Computed values

crystal & symmetry & measured & theory & result \\
\hline
BaLaAuS3 & Pnma & - & DFT-HSE06 & calculated min. direct gap 2.39 eV; calculated E_g^SOC 2.29 eV \\
LaSeS & P21/c, monoclinic & - & DFT-r2SCAN & calculated min. direct gap 1.22 eV; calculated E_g^SOC 0.10 eV \\
LiCu3TiTe4 & P-43m, cubic & band gap = 1.34 eV (powder, diffuse reflectance) & DFT-HSE06 & calculated min. direct gap 2.09 eV; calculated E_g^SOC 1.63 eV \\
Ca2AlO3Cl & P4/nmm & - & DFT-HSE06 & calculated min. direct gap 6.58 eV \\
ordered CuGaTe1.5Se0.5 & C2, monoclinic & - & HSE06+D3 & calculated min. direct gap 1.51 eV; calculated E_g^SOC 1.32 eV; density 6.07 g/cc; formation energy ΔE_cp relative to the most competing phases 10 meV atom⁻¹ \\
β-GaAlO3 & - & GaAlO3 (alloy, R-3c): band gap = 6.45 eV (film, XPS energy-loss onset) & DFT-HSE06 & calculated min. direct gap 5.26 eV \\
ScSbS3 & P21/m, monoclinic & - & DFT-HSE06 & calculated min. direct gap 1.81 eV; calculated E_g^SOC 1.44 eV; density 3.46 g/cc; formation energy ΔE_cp relative to the most competing phases 42 meV atom⁻¹ \\
antiperovskite Na3OCl & - & - & DFT-HSE06 & calculated min. direct gap 3.63 eV \\
Bi4Cu4W7O29(SeO3) & P1, triclinic & - & DFT-HSE06 & calculated min. direct gap 1.40 eV; density 7.59 g/cc; formation energy ΔE_cp relative to the most competing phases 49 meV atom⁻¹ \\
BiMg2O4 & Fd-3m, cubic & - & DFT-HSE06 & calculated min. direct gap 1.29 eV \\
Na2HgSnS4 & I-4, tetragonal & - & DFT-HSE06 & calculated min. direct gap 2.57 eV \\
Sr3TiO5 & I4/mcm & - & DFT-HSE06 & calculated min. direct gap 4.56 eV \\